PET-OMat-S+D3(BJ) (machine-learned potential) predicts that NS2 (P-1) (at 4.5 GPa) has a V/N of 14.8 A^3/atom.

HSE06 predicts that NbW2CoAl2 (Pmma, no. 51) has a V/N of 14.6 A^3/atom.

r2SCAN+D3(BJ) predicts that C10H3Br2Cl2IN2 (P1, no. 1) has a V/N of 16.6 A^3/atom. In experiments on it, the volume is 16.71 Å³/atom (110 K, diffraction).

PET-OMat-S (machine-learned potential) gives SnPtS4 (Pma2, no. 28) a V/N of 22.8 A^3/atom.

vdW-DF-C09 gives RbMgBiCl6 (P312) (at 3 GPa) a V/N of 27.0 A^3/atom.

CHGNet 0.3.0+D3(BJ) (machine-learned potential) gives aluminum telluride (Al2Te3) (I4_1md, no. 109) a V/N of 31.9 A^3/atom.

MACE-MPA-0 (machine-learned potential) predicts that Cs2KVBr6 (Fm-3m, no. 225) has a V/N of 38.2 A^3/atom.

PBEsol predicts that SrCu2GeS4 (P3_221, no. 154) (+4.5% uniaxial strain along [11-20]) has a V/N of 20.5 A^3/atom. Experimentally, unstrained SrCu2GeS4 (P32) has a volume of 20.81 Å³/atom (diffraction).

r2SCAN predicts that Ba2BiVN4 (P4mm, no. 99) has a V/N of 18.0 A^3/atom.

WC gives BeO (P42/mnm) (+3% biaxial strain in the (100) plane) a V/N of 7.5 A^3/atom. Experimentally, unstrained BeO (P42/mnm) has a volume of 6.97 Å³/atom (diffraction).

r2SCAN gives Sr2MgHg3 (Cm) a V/N of 28.6 A^3/atom.

r2SCAN+D3(BJ) gives TeSe (P1, no. 1) (-0.5% uniaxial strain along [100]) a V/N of 30.1 A^3/atom.

r2SCAN predicts that MgZnSSe (Pm) has a V/N of 22.7 A^3/atom.

MACE-MPA-0 (machine-learned potential) gives A15 Nb3Sn (Pm-3n) (+2.4% uniaxial strain along [001]) a V/N of 19.2 A^3/atom. Experiment gives unstrained Nb3Sn (Pm-3n) a volume of 18.42 Å³/atom (diffraction).

rVV10 predicts that C2H4N2Te2 (P2_1/c, no. 14) has a V/N of 15.9 A^3/atom.

optPBE-vdW predicts that KCO2H (Cmcm, no. 63) (+2% biaxial strain in the (100) plane) has a V/N of 14.4 A^3/atom.